In4AlP4Sb (space group Imm2); HSE06; calculated Eg^dir 1.002 eV
ordered Ga0.2Al0.8N (space group Immm), -3% [010] uniaxial strain; HSE06; calculated Eg^dir 4.638 eV
CuSiSbS (space group R3m); PBEsol; calculated Eg^dir 0.897 eV
Ca2PbBr6 (space group C2/m), +1.2% (001) biaxial strain; TASK; calculated Eg^dir 5.012 eV
AuBiW2O8 (space group I-4); HSE06; calculated Eg^dir 3.267 eV
CdPSe3 (space group R-3); r2SCAN+D4; calculated Eg^dir 1.970 eV
anatase-type TaNO, -1.5% (001) biaxial strain; LC-ωPBE; calculated Eg^dir 8.327 eV; E_strained − E_unstrained 7.383 meV/atom; ⟨σ∥⟩ (tension positive) -5.728 GPa [experiment: unstrained TaNO (C2/m): smallest direct gap 2.59 eV (powder, optical)]
α-SnS (space group Pnma), at 2 GPa; HSE06; calculated Eg^dir 1.358 eV [experiment: SnS (orthorhombic, Pnma) at ambient pressure: smallest direct gap 1.3 eV (bulk)]